| Crystal | Space group | System | Method | Result | experiment |
|---|---|---|---|---|---|
| CoPtSi2 | Pmc21 | - | r2SCAN | formation energy -0.6 eV/atom | - |
| BaCa2MgSnSiO8 | P3 | - | rigid-ion Morse (force field) | volume 14 Å³/atom | - |
| ReMoSe4 | Cmmm | - | r2SCAN | density of states within about 0.2 eV of the Fermi level 0.616 states/eV per atom | - |
| WMnFeGa | #216 | - | r2SCAN | volume 12 Å³/atom | - |
| Sr2AuSbO6 | #12 | - | PBEsol+D3(BJ) | hole mass (harmonic mean over directions) 3.298 m_e | - |
| MoSbF6 | R-3 | on the lattice of MoBiF6 | mBJ | largest spin moment on one atom 2.677 μB | - |
| C20H8Br2Mn2O8S2 | #2 | - | LDA | formation energy -0.3 eV/atom | - |
| lanthanum ferrite (LaFeO3) | #167 | spins up-up-down-down | SCAN+rVV10 | largest spin moment on one atom 3.992 μB | LaFeO3 (orthorhombic perovskite, Pnma): ordered moment = 3.9 μB (for Fe) |